Simulation summary

## ordered CdSe0.5S0.5 (space group Pmn21), +1% biaxial strain in the (001) plane
DFT (r2SCAN) results
atomic volume: 27 Å3/atom

## Ta5NbN6 (space group R3), at 6 GPa
PET-OMAD-S (machine-learned potential) results
atomic volume: 12 Å3/atom

## RuCoPtSi6 (space group Imm2)
PET-OMat-S (machine-learned potential) results
remark: doubtful: it relaxed to a cell whose proportions differ from the given one's by over 8%
atomic volume: 15 Å3/atom

## TiCuAl2 (space group P4/mmm)
DFT (PBEsol) results
atomic volume: 14 Å3/atom

## sodium chromium oxide (NaCrO2) (space group C2/m), -1.5% biaxial strain in the (001) plane
MACE-MPA-0 (machine-learned potential) results
remark: doubtful
atomic volume: 11 Å3/atom

## face-centered cubic elemental silver
SCAN results
atomic volume: 17 Å3/atom
lab value: volume = 16.87 Å³/atom (diffraction)

## Mo3AgS3 (space group P63/m)
DFT-LDA results
atomic volume: 17 Å3/atom

## NaCl-type gallium(III) nitride
DFT (PBEsol) results
atomic volume: 10 Å3/atom
lab value: GaN (P63mc): volume = 11.52 Å³/atom (diffraction)

## ordered GaP0.4As0.6 (space group Imm2)
PET-MAD-S 1.6 (machine-learned potential) results
atomic volume: 22 Å3/atom

## Co2PtNi2 (space group R3m), +1.2% biaxial strain in the (11-20) plane
SevenNet-l3i5 (machine-learned potential) results
atomic volume: 12 Å3/atom

## hexagonal lanthanum(III) bromide, +2.4% biaxial strain in the (0001) plane
CHGNet 0.3.0 (machine-learned potential) results
atomic volume: 33 Å3/atom
lab value: unstrained LaBr3 (P63/m): volume = 30.98 Å³/atom (diffraction)

## CoNi4Si10 (space group R-3m)
DFT (PBE) results
atomic volume: 13 Å3/atom

## LiBiZr2Se6 (space group Pmm2), at 1 GPa
DFT (PBEsol) results
atomic volume: 28 Å3/atom

## rock salt lead(II) selenide (space group Fm-3m), -1.6% uniaxial strain along [110]
PET-MAD-S 1.6 (machine-learned potential) results
atomic volume: 29 Å3/atom
lab value: unstrained PbSe (Fm-3m): volume = 28.45 Å³/atom (120 K, diffraction)

## InGa2AlO6 (space group R3), -2.4% biaxial strain in the (0001) plane
SevenNet-0 (machine-learned potential) results
atomic volume: 10 Å3/atom

## WMo2 (space group Fmmm), +2% biaxial strain in the (100) plane
CHGNet 0.3.0 (machine-learned potential) results
atomic volume: 16 Å3/atom

## yttrium monoaluminate (YAlO3) (space group Imma), -2.25% uniaxial strain along [100]
PET-OMAD-S (machine-learned potential) results
atomic volume: 10 Å3/atom
lab value: unstrained YAlO3 (P63/mmc): volume = 12.34 Å³/atom (diffraction)

## K4Na2Ni2O5 (space group P42/mnm)
PBE+U results
atomic volume: 18 Å3/atom

## Ge7Si5 (space group P3m1), +3% biaxial strain in the (10-10) plane
DFT (PBEsol) results
atomic volume: 23 Å3/atom

## Gd2SCl4 (space group C2/c)
PBE+U results
atomic volume: 24 Å3/atom

## Cs2NaInF6 (space group Fm-3m)
DFT (PBE) results
atomic volume: 19 Å3/atom
lab value: volume = 17.65 Å³/atom (diffraction)

## C-type erbium pyrosilicate
DFT (PBEsol) results
atomic volume: 13 Å3/atom
lab value: Er2Si2O7 (P21/c): volume = 12.69 Å³/atom (diffraction)

## InB3N4 (space group Imm2), at 3 GPa
r2SCAN+rVV10 results
atomic volume: 10 Å3/atom

## BAl3N4 (space group Cm)
DFT (r2SCAN) results
atomic volume: 9 Å3/atom